At the r²SCAN+D4 level, Al at the Si position (Al_Si) in Ba3SiO5 [P-43m] (1 in 4) shows a substitutional energy of 2.62 eV.
According to PET-OMat-S (machine-learned potential), CoGe2 [I4/mcm] has a volume of 14.2 Å³/atom.
At the DFT (PBEsol) level, Fe at the Mo position (Fe_Mo) in MoNi5 [F-43m] (1 in 4) shows a near-Fermi-level density of states (DOS, window half-width ≈ 0.4 eV) of 1.070 states/eV per atom, a spin polarization around the Fermi energy of -4.41 %, a cell spin magnetic moment of 5.55 μB and a largest local spin magnetic moment μ_spin of 3.233 μB.
According to hybrid DFT (HSE06), Hg at the Zn position (Hg_Zn) in ordered Cd0.5Zn0.5Se0.5Te0.5 [I212121] (1 in 8) has a substitutional energy of 0.93 eV.
At the RPA@r²SCAN level, CoMg3In [P4/mmm] shows a formation energy per atom of 0.23 eV atom⁻¹.
At the PBEsol+D3 level, the (110) surface of Zn2CdO3 [Cmc21] (10.1 Å film) shows an ionization potential of 5.78 eV.
According to DFT (LDA), a neutral As monovacancy (V_As) (site 4 of 4) in InGa6As4Sb3 [P1] (28-atom cell, from the pure elements) (remark: doubtful: it includes the strain energy of another functional's geometry) has an E_form of 2.54 eV.
According to DFT (PBEsol), LaY2ScIn4 [R-3m] has a near-Fermi-level density of states (DOS, window half-width ≈ 0.2 eV) of 0.628 states/eV per atom, a Hill shear modulus of 22.10 GPa, a VRH-averaged elastic modulus E of 59.22 GPa, an elastic stiffness c11 of 113.4 GPa, an elastic stiffness c12 of 44.81 GPa and an elastic stiffness c13 of 28.90 GPa.
According to DFT (r2SCAN), the (100) surface of IrGeSe [P21] (11.2 Å film) has an EA of 5.03 eV.
According to DFT (r2SCAN), the (11-20) surface of Gd2CCl [R-3m] (7.3 Å film) has a work function of 2.52 eV.
According to hybrid DFT (HSE06), Mn4Al3 [I4/mmm] has a theoretical VBM–CBM gap of 0.00 eV.
At the DFT (LDA) level, Ta6PdPt [Pm-3] (remark: doubtful: the average over energy may be far from the value at the Fermi level itself, and can even change the other way) shows a near-Fermi-level density of states (DOS, window half-width ≈ 0.4 eV) of 0.947 states/eV per atom.
At the DFT (PBEsol) level, a slab model of the (101) surface of TaIr (about 11 Å thick ({210} on the underlying cubic axes), with Pd for the outermost Ir) shows a theoretical VBM–CBM gap of 0.00 eV.
At the SCAN+rVV10 level, a neutral Ag-on-Sr antisite in SrAg2Te2 [I4/mmm] (25-atom cell, from the pure elements) shows an E_form of 4.52 eV.
According to r²SCAN+rVV10, Mo at the Al position (Mo_Al) in Co2AlSi2 [P-3m1] (1 in 6) has a near-Fermi-level density of states (DOS, window half-width ≈ 0.4 eV) of 0.308 states/eV per atom.
According to hybrid DFT (HSE06), EuFe2P2 [I4/mmm] has a theoretical VBM–CBM gap of 0.00 eV. In experiments on EuFe2P2 (I4/mmm), the band gap is 0 eV (metallic, no gap).